Benchmark for YCu2 (Imma)

### Debye temperature
| source | value | notes |
|---|---|---|
| r2SCAN | 216 K | calculated |
| experiment | 236 K | polycrystal, calorimetric, heat capacity fit |

### Band gap
| source | value | notes |
|---|---|---|
| LDA | 0.00 eV | calculated |
| MS2 | 0.00 eV | calculated |
| r²SCAN+rVV10 | 0.00 eV | calculated |
| r2SCAN | 0.00 eV | calculated |
| PBE | 0.00 eV | calculated |
| PBEsol | 0.00 eV | calculated |
| experiment | 0 eV | a metal, no gap |

### Volume
| source | value | notes |
|---|---|---|
| HSEsol | 17.47 Å³/atom | calculated |
| rVV10 | 18.29 Å³/atom | calculated |
| PBEsol | 17.14 Å³/atom | calculated |
| B3LYP | 19.22 Å³/atom | calculated |
| PBE | 18.06 Å³/atom | calculated |
| BEEF-vdW | 18.46 Å³/atom | calculated |
| vdW-DF3-opt2 | 17.56 Å³/atom | calculated |
| HSE06 | 18.19 Å³/atom | calculated |
| LDA | 16.49 Å³/atom | calculated |
| revTPSS | 17.24 Å³/atom | calculated |
| r2SCAN | 17.65 Å³/atom | calculated |
| PBE0 | 18.2 Å³/atom | calculated |
| r²SCAN0 | 17.96 Å³/atom | calculated |
| PBE+D3 | 17.15 Å³/atom | calculated |
| experiment | 18.07 Å³/atom | diffraction |